AgPt4 (space group R-3m) by DFT-r2SCAN => lowest zone-center optical phonon frequency (negative if imaginary) 31.68 1/cm
Sr4Sb2O (space group I4mm), in the Sr4Bi2O lattice by DFT-PBEsol => lowest zone-center optical phonon frequency (negative if imaginary) 65.16 1/cm
Pb2Zn3CdO8 (space group R-3m) by PET-OMAD-S (machine-learned potential) => modulus of rigidity (Hill average) 40.74 GPa, Hill-averaged Young's modulus 111.1 GPa, C11 210.5 GPa, C12 99.98 GPa, C13 97.07 GPa, C33 217.6 GPa
Sr2NiAl2Ga (space group P-6m2) by BLYP => cell volume per atom 26.4 Å3/atom
IrLiSe2 (space group R-3m), (11-20) biaxial strain, ε = +1.5% by revPBE0 => calculated smallest direct gap 2.576 eV
PtTiSi (space group P-62m) by DFT (LDA) => ΔHf -1.02 eV/atom
BiCaSrI (space group R3m) by PET-OMAD-S (machine-learned potential) => modulus of rigidity (Hill average) 13.02 GPa, Hill-averaged Young's modulus 32.82 GPa, C11 44.89 GPa, C12 16.26 GPa, C13 14.25 GPa, C33 30.13 GPa
Be2SrP2 (space group I4/mmm) by SOGGA11 => Debye characteristic temperature from elastic data 433.0 K
RbNaZn2Sb2 (space group P-3m1) by PET-OMat-S (machine-learned potential) => modulus of rigidity (Hill average) 17.82 GPa, Hill-averaged Young's modulus 42.84 GPa, C11 80.79 GPa, C12 20.23 GPa, C13 5.52 GPa, C33 26.97 GPa
SnAu2Cd (space group Pm) by WC => electronic density of states near the Fermi level (within about 0.2 eV) 0.328 states/eV per atom, Fermi velocity averaged over the Fermi surface 9.321 10⁵ m/s
Co6ZnGaSi4 (space group P6/mmm) by HSE12s => electronic density of states near the Fermi level (within about 0.4 eV) 0.340 states/eV per atom, spin polarization near EF -21.40 %, maximum local spin moment 1.856 μ_B
MgTiIrGa (space group F-43m), +2% uniaxial strain along [111] by SevenNet-l3i5 (machine-learned potential) => cell volume per atom 15.1 Å3/atom
AlVO4 (space group F-43m), +2% biaxial strain in the (001) plane by r2SCAN-L => calculated energy band gap 3.24 eV
AlInSc2N4 (space group P3m1) by DFT-PBEsol => calculated smallest direct gap 1.794 eV
BiRbFr2F6 (space group Fm-3m) by LAK (remark: doubtful: it includes the strain energy of another functional's geometry) => ΔHf -2.90 eV/atom
AlFeMnMo (space group P4mm), (100) biaxial strain, ε = +1.2% by DFT-HSE06 => lowest zone-center optical phonon frequency (negative if imaginary) 170.9 1/cm
La2SSe2 (space group Immm) by DFT-PBEsol => ΔHf -1.97 eV/atom
GaInPSb (space group Pmm2), uniaxial strain ∥ [100]: -1.5% by DFT-r2SCAN (remark: without LO-TO splitting) => highest Γ-point phonon frequency 322 1/cm
Sn2GeSi (space group C2), uniaxial strain ∥ [100]: +1.2% by DFT-HSE06 => calculated smallest direct gap 0.533 eV, strain energy 1.257 meV/atom, σ (uniaxial, tension positive) 1.209 GPa
Zn3PbS4 (space group P-43m) by DD-r2SCANH => calculated smallest direct gap 2.929 eV
In2Tl2RbCs3Te4 (space group Pm) by DFT-PBEsol => polycrystalline P-wave velocity 2.070 km s⁻¹, transverse elastic wave velocity in the polycrystal 1.055 km s⁻¹, Debye characteristic temperature from elastic data 100.8 K
HfS (space group I41md) by r2SCAN+rVV10 (remark: doubtful: the gap is so narrow that the bands may be crossed or inverted) => calculated energy band gap 0.14 eV
Ta2MgO6 (space group Imm2) by DFT-HSE06 => calculated energy band gap 4.53 eV [experiment: Ta2MgO6 (P42/mnm): optical gap 4.28 eV (at an unstated temperature, from the absorption edge in transmission, on a single crystal)]
Al2AuS3I (space group Cm) by mTASK => calculated smallest direct gap 2.698 eV
IrNb (space group P4/mmm) by PET-OMAD-S (machine-learned potential) => cell volume per atom 15.6 Å3/atom [experiment: volume 15.66 Å³/atom (diffraction)]
In2LiNaTe4 (space group I-4), shear strain of +4.5% between the [001] and [100] directions by DFT-r2SCAN => strain energy 2.950 meV/atom, τ 0.584 GPa
ZnK3F6 (space group P-1), (001) biaxial strain, ε = +1.5% by PET-MAD-S 1.6 (machine-learned potential) => cell volume per atom 16.2 Å3/atom
HfSr2Se4 (space group I4/mmm) by MACE-MPA-0 (machine-learned potential) => lowest zone-center optical phonon frequency (negative if imaginary) -36.13 1/cm
ZnAu2Sr2Si5 (space group Amm2) by vdW-DF => ΔHf -0.30 eV/atom
Zn5S2SeTe2 (space group Cm) by Stillinger-Weber (force field) => lowest zone-center optical phonon frequency (negative if imaginary) 74.98 1/cm
WB2 (space group R-3m) by DFT-r2SCAN => lattice constant a 3.008 Å, unit cell dimension c 20.96 Å, crystal density 12.46 g/cm3, average nearest-neighbor distance 1.934 Å [experiment: WB2 (hexagonal): density 12.75 g/cm³]
AlInZn3Se3S3 (space group P1) by DFT-HSE06 => calculated energy band gap 2.67 eV